First-principles data

r²SCAN gives Ba3O13U4 in I4/mmm, no. 139 a maximum local magnetic moment of 0.84 μ_B, a μ0M of 0.00 T and an energy by which FM order is favored over the best competing order of -4 meV per magnetic atom. r²SCAN gives europium(II) thiocyanate in C2/c, no. 15 a maximum local magnetic moment of 6.77 μ_B, a μ0M of 0.63 T and an energy by which FM order is favored over the best competing order of 2 meV per magnetic atom. r2SCAN+U predicts that double perovskite CoIrO6Sr2 in C2/m, no. 12 has a maximum local magnetic moment of 2.64 μ_B, a μ0M of 0.00 T and an energy by which FM order is favored over the best competing order of -2 meV per magnetic atom. r²SCAN predicts that KO4V2 in Pmmn, no. 59 (remark: the magnetic order is undecided) has a maximum local magnetic moment of 1.21 μ_B, a μ0M of 0.37 T, an absolute spin polarisation at the Fermi level of 100 % and an energy by which FM order is favored over the best competing order of 0.0 meV per magnetic atom. r2SCAN+rVV10 predicts that orthorhombic GeMnNi has a maximum local magnetic moment of 3.47 μ_B, a μ0M of 0.98 T, an absolute spin polarisation at the Fermi level of 15 % and an energy by which FM order is favored over the best competing order of 17 meV per magnetic atom. r²SCAN predicts that Ba3Mn2Ni4P6 in I4/mmm has a maximum local magnetic moment of 3.62 μ_B, a μ0M of 0.00 T, an absolute spin polarisation at the Fermi level of 0.0 % and an energy by which FM order is favored over the best competing order of -510 meV per magnetic atom. HSE06 gives spinel Co2TiO4 in Fd-3m a maximum local magnetic moment of 2.63 μ_B, a μ0M of 0.94 T and an energy by which FM order is favored over the best competing order of 6 meV per magnetic atom. In the lab, Co2TiO4 (alloy, Fd-3m) shows an ordered moment of 2.11 μB (for Co, 1.6 K, neutron powder diffraction). r2SCAN+U predicts that NdMnReO6 in Pc (remark: 4f moments left out) has a maximum local magnetic moment of 4.04 μ_B, a μ0M of 0.00 T and an energy by which FM order is favored over the best competing order of -24.6 meV per magnetic atom. r2SCAN+rVV10 gives As3Ba2FMn3 in P4/nmm, no. 129 a maximum local magnetic moment of 3.95 μ_B and a μ0M of 0.00 T. r²SCAN gives BFeMn in P4/mbm, no. 127 a maximum local magnetic moment of 2.75 μ_B, an absolute spin polarisation at the Fermi level of 21 % and an energy by which FM order is favored over the best competing order of 52 meV per magnetic atom. r2SCAN+U+rVV10 predicts that Br6RbVW in P2_1/m, no. 11 has a maximum local magnetic moment of 2.50 μ_B, a μ0M of 0.00 T and an energy by which FM order is favored over the best competing order of -124 meV per magnetic atom. r2SCAN+U predicts that AgCrF6 in R-3, no. 148 has a maximum local magnetic moment of 1.89 μ_B and a μ0M of 0.12 T. r2SCAN+U predicts that NiO6Si2Sr in C2/c, no. 15 has a maximum local magnetic moment of 1.73 μ_B, a μ0M of 0.00 T and an energy by which FM order is favored over the best competing order of -2 meV per magnetic atom. r2SCAN+U predicts that Cl6KMn4N in F-43m, no. 216 has a maximum local magnetic moment of 3.90 μ_B, a μ0M of 0.00 T and an energy by which FM order is favored over the best competing order of -129 meV per magnetic atom. PBE predicts that CoSeS in P213 has a maximum local magnetic moment of 0.84 μ_B, a μ0M of 0.24 T, an absolute spin polarisation at the Fermi level of 38 % and an energy by which FM order is favored over the best competing order of 22 meV per magnetic atom. r2SCAN+U gives Be2F6Mn in C2/c, no. 15 (remark: the magnetic order is undecided) a maximum local magnetic moment of 4.19 μ_B, a μ0M of 0.55 T and an energy by which FM order is favored over the best competing order of 0.0 meV per magnetic atom. r²SCAN gives FeN2Ti in I4_1/amd, no. 141 a maximum local magnetic moment of 3.42 μ_B, a μ0M of 0.00 T, an absolute spin polarisation at the Fermi level of 0.0 % and an energy by which FM order is favored over the best competing order of -23 meV per magnetic atom. r2SCAN+U gives NiRhF7 in P-1 (remark: the magnetic order is undecided) a maximum local magnetic moment of 1.63 μ_B, a μ0M of 0.00 T, an absolute spin polarisation at the Fermi level of 100 % and an energy by which FM order is favored over the best competing order of -4 meV per magnetic atom. PBE gives LuCrO4 in I41/amd a maximum local magnetic moment of 0.75 μ_B, a μ0M of 0.15 T, an absolute spin polarisation at the Fermi level of 100 % and an energy by which FM order is favored over the best competing order of 12 meV per magnetic atom. r2SCAN+rVV10 predicts that Cu2NaO4Y in P2_1/m, no. 11 has a maximum local magnetic moment of 0.53 μ_B, a μ0M of 0.00 T and an energy by which FM order is favored over the best competing order of -108 meV per magnetic atom. r²SCAN gives LiNiS2 in I-42d, no. 122 a maximum local magnetic moment of 1.19 μ_B and a μ0M of 0.00 T. r²SCAN predicts that AgSnSr in P6_3/mmc, no. 194 has a maximum local magnetic moment of 0.12 μ_B, a μ0M of 0.07 T, an absolute spin polarisation at the Fermi level of 26 % and an energy by which FM order is favored over the best competing order of 23 meV per magnetic atom. PBE predicts that cubic perovskite strontium ferrate(IV) in Pm-3m, no. 221 has a maximum local magnetic moment of 2.69 μ_B, a μ0M of 0.72 T, an absolute spin polarisation at the Fermi level of 27 % and an energy by which FM order is favored over the best competing order of 78 meV per magnetic atom. Experimentally, it has an ordered moment of 2.7 μB (cubic perovskite, for Fe, spiral order, near-stoichiometric oxygen) and a saturation moment per atom of 0.7 μB (in a saturating field, 4 K, pulsed-field magnetization along [111]). r2SCAN+U gives delafossite silver chromite a maximum local magnetic moment of 2.44 μ_B and an energy by which FM order is favored over the best competing order of -3 meV per magnetic atom.